DFT results

Calculations on tellurium incorporated on the sulfur sublattice (Te_{S}) (site 4 of 4) in In3GaSe2S2 in P3m1 (sublattice concentration 1/12) with PBEsol+D3 yield a theoretical largest energy gap near the Fermi level of 0.517 eV and a theoretical energy of the lowest unoccupied state relative to the highest occupied state of 0.517 eV. Calculations on tin incorporated on the phosphorus sublattice (Sn_{P}) (site 1 of 5) in In3Ga5P8 in Amm2 (sublattice concentration 1/16) with HSE yield a theoretical largest energy gap near the Fermi level of 0.457 eV and a theoretical energy of the lowest unoccupied state relative to the highest occupied state of 0.000 eV. With HSE, we obtain for Y3Sc2InN6 in P2/m a theoretical largest energy gap near the Fermi level of 1.458 eV and a theoretical energy of the lowest unoccupied state relative to the highest occupied state of 1.458 eV. With r2SCAN0, we obtain for a neutral magnesium-on-cadmium antisite (Mg_{Cd}) (site 1 of 2) in MgCdS2 in P3m1 (simulation box of 32 atoms) a theoretical largest energy gap near the Fermi level of 3.990 eV and a theoretical energy of the lowest unoccupied state relative to the highest occupied state of 3.990 eV. Calculations on orthorhombic BaSi2 with HSE yield a theoretical largest energy gap near the Fermi level of 1.276 eV and a theoretical energy of the lowest unoccupied state relative to the highest occupied state of 1.276 eV. Experiment gives it a band gap of 1.3 eV (orthorhombic BaSi2 type, 300 K, indirect). Calculations on a neutral Ba interstitial in BaSiF6 in Fm-3m (32-atom cell) with TPSSh yield a theoretical largest energy gap near the Fermi level of 7.180 eV and a theoretical energy of the lowest unoccupied state relative to the highest occupied state of 1.328 eV. With HSE, we obtain for a neutral Se vacancy (4-fold site) in BaBiSe3 in P-1 (30-atom cell) a theoretical largest energy gap near the Fermi level of 1.321 eV and a theoretical energy of the lowest unoccupied state relative to the highest occupied state of 1.321 eV. In experiments on undoped BaBiSe3 (orthorhombic BaBiSe3 type, P212121), the band gap is 0.9 eV (powder, 300 K, diffuse reflectance). Calculations on silicon incorporated on the phosphorus sublattice (Si_{P}) in FePS in P21/c (doped with 12.5% silicon) with GGA-PBEsol (remark: doubtful) yield a theoretical largest energy gap near the Fermi level of 0.424 eV. In experiments on undoped FePS (arsenopyrite type, P21/c), the band gap is 0.25 eV (ceramic, thermal gap, from resistivity above 500 K, resistivity vs temperature). With HISS, we obtain for a neutral native selenium interstitial (Se_{i}) in HgZn5SeTe5 in Cm (simulation box of 36 atoms) a theoretical largest energy gap near the Fermi level of 2.143 eV and a theoretical energy of the lowest unoccupied state relative to the highest occupied state of 2.143 eV. Calculations on MgZnO2 in P3m1 with PBEsol+D3(BJ) yield a theoretical largest energy gap near the Fermi level of 1.539 eV and a theoretical energy of the lowest unoccupied state relative to the highest occupied state of 1.539 eV. As measured, MgZnO2 (alloy, P63mc) has a band gap of 4.5 eV (film). With optB88-vdW, we obtain for tin incorporated on the germanium sublattice (Sn_{Ge}) in GeSe2 in I-42d (sublattice concentration 1/10) a theoretical largest energy gap near the Fermi level of 1.658 eV and a theoretical energy of the lowest unoccupied state relative to the highest occupied state of 1.658 eV. In experiments on undoped GeSe2 (amorphous), the optical gap is 2.1 eV (298 K). With DD-r2SCANH, we obtain for a neutral N vacancy (2-fold site) in HPN2 in P212121 (32-atom cell) (remark: doubtful) a theoretical largest energy gap near the Fermi level of 3.113 eV. Calculations on a neutral Ga vacancy in GaSi3C3N in Pm (32-atom cell) with HSE yield a theoretical largest energy gap near the Fermi level of 1.334 eV, a theoretical energy of the lowest unoccupied state relative to the highest occupied state of 0.251 eV, a total magnetization of the cell of 3 μ_B and a largest atomic spin magnetic moment of 0.501 μ_B. Calculations on antimony incorporated on the zinc sublattice (Sb_{Zn}) in ZnSiO3 ilmenite (sublattice concentration 1/8) with HSE yield a theoretical largest energy gap near the Fermi level of 3.999 eV and a theoretical energy of the lowest unoccupied state relative to the highest occupied state of 0.000 eV. Calculations on a neutral francium-on-rubidium antisite (Fr_{Rb}) in FrRbSb3 in Fmmm (simulation box of 30 atoms) with HSE yield a theoretical largest energy gap near the Fermi level of 0.531 eV and a theoretical energy of the lowest unoccupied state relative to the highest occupied state of 0.531 eV. With r2SCAN+rVV10, we obtain for Cl substituting for Si in C40 CrSi2 in P6222 (1 in 18) a theoretical largest energy gap near the Fermi level of 0.247 eV and a theoretical energy of the lowest unoccupied state relative to the highest occupied state of 0.247 eV. In the lab, undoped CrSi2 (P6222) shows a band gap of 0.3 eV (300 K). With optB86b-vdW, we obtain for α-GeSe a theoretical largest energy gap near the Fermi level of 0.814 eV and a theoretical energy of the lowest unoccupied state relative to the highest occupied state of 0.814 eV. In experiments on GeSe (Pnma), the band gap is 1.1 eV (orthorhombic, indirect). Calculations on CaPdO3 in P6322 with HSE yield a theoretical largest energy gap near the Fermi level of 3.314 eV and a theoretical energy of the lowest unoccupied state relative to the highest occupied state of 3.314 eV. With optB88-vdW, we obtain for cadmium incorporated on the cobalt sublattice (Cd_{Co}) (site 1 of 2) in YCo3O6 in C2/m (sublattice concentration 1/9) a theoretical largest energy gap near the Fermi level of 0.749 eV and a theoretical energy of the lowest unoccupied state relative to the highest occupied state of 0.000 eV. With PBE0, we obtain for In8P5Sb3 in Cm a theoretical largest energy gap near the Fermi level of 0.547 eV and a theoretical energy of the lowest unoccupied state relative to the highest occupied state of 0.547 eV. Calculations on ilmenite-type ZnSnO3 in R-3 with M08-SO yield a theoretical largest energy gap near the Fermi level of 6.397 eV and a theoretical energy of the lowest unoccupied state relative to the highest occupied state of 6.397 eV. When it is measured, the band gap is 3.7 eV (powder, optical absorption). Calculations on Ti5Pt4NiGe5 in Cm with HSE yield a theoretical largest energy gap near the Fermi level of 1.224 eV and a theoretical energy of the lowest unoccupied state relative to the highest occupied state of 1.224 eV. With GW (G₀W₀@r2SCAN), we obtain for Te substituting for S (next to 1 Cu, 2 In and 1 Sn) in CuInSnS4 in Imma (1 in 16) a theoretical largest energy gap near the Fermi level of 0.738 eV and a theoretical energy of the lowest unoccupied state relative to the highest occupied state of 0.738 eV. When undoped CuInSnS4 (alloy, Fd-3m) is measured, the band gap is 1.58 eV (80 K, photoluminescence). With CAM-B3LYP, we obtain for α-AgGaO2 a theoretical largest energy gap near the Fermi level of 5.114 eV and a theoretical energy of the lowest unoccupied state relative to the highest occupied state of 5.114 eV. When AgGaO2 (R-3m) is measured, the band gap is 2.5 eV (3-layer polytype, powder, diffuse reflectance). Calculations on Cu2ZnGeS2Se2 in Fmm2 with DD-RSH-CAM yield a theoretical largest energy gap near the Fermi level of 1.417 eV and a theoretical energy of the lowest unoccupied state relative to the highest occupied state of 1.417 eV. When Cu2ZnGeS2Se2 (alloy, I-4) is measured, the band gap is 1.69 eV (film, external quantum efficiency edge). Calculations on a neutral Al-on-Mg antisite in Mg2Al4Si5O18 in Cccm (58-atom cell) with HSE yield a theoretical largest energy gap near the Fermi level of 6.502 eV and a theoretical energy of the lowest unoccupied state relative to the highest occupied state of 0.000 eV. With HSE, we obtain for a neutral O vacancy (site 4 of 5) in Lu2AlNbO7 in Cm (33-atom cell) a theoretical largest energy gap near the Fermi level of 2.814 eV and a theoretical energy of the lowest unoccupied state relative to the highest occupied state of 2.814 eV. Calculations on silver incorporated on the magnesium sublattice (Ag_{Mg}) in MgSO4 in Pmn21 (sublattice concentration 1/4) with DD-r2SCANH yield a theoretical largest energy gap near the Fermi level of 4.715 eV, a theoretical energy of the lowest unoccupied state relative to the highest occupied state of 4.442 eV, a total magnetization of the cell of 1 μ_B and a largest atomic spin magnetic moment of 0.689 μ_B. With r²SCAN, we obtain for antimony incorporated on the cadmium sublattice (Sb_{Cd}) in B1 CdS (doped with 12.5% antimony) a theoretical largest energy gap near the Fermi level of 0.272 eV and a theoretical energy of the lowest unoccupied state relative to the highest occupied state of 0.000 eV. In the lab, undoped CdS (phase not stated) shows a band gap of 2.4 eV (direct, bulk). With HSE, we obtain for gold incorporated on the nickel sublattice (Au_{Ni}) (site 2 of 2) in kagome-staircase Ni3V2O8 (sublattice concentration 1/6) (remark: doubtful: the moment doesn't fit the electron count, so bands are partly filled on this k-mesh) a theoretical largest energy gap near the Fermi level of 1.591 eV, a theoretical energy of the lowest unoccupied state relative to the highest occupied state of 0.000 eV, a total magnetization of the cell of 10 μ_B and a largest atomic spin magnetic moment of 1.713 μ_B. In the lab, undoped Ni3V2O8 (Kagome staircase, Cmce) shows a band gap of 2.29 eV (single crystal, 300 K, optical absorption). With HSE, we obtain for a neutral zinc-on-hafnium antisite (Zn_{Hf}) in MgZnHfO4 in Imma (simulation box of 28 atoms) a theoretical largest energy gap near the Fermi level of 3.547 eV, a theoretical energy of the lowest unoccupied state relative to the highest occupied state of 0.000 eV, a total magnetization of the cell of 2 μ_B and a largest atomic spin magnetic moment of 0.299 μ_B. Calculations on GaAl2P3 in P31m with HSE yield a theoretical largest energy gap near the Fermi level of 2.447 eV and a theoretical energy of the lowest unoccupied state relative to the highest occupied state of 2.447 eV.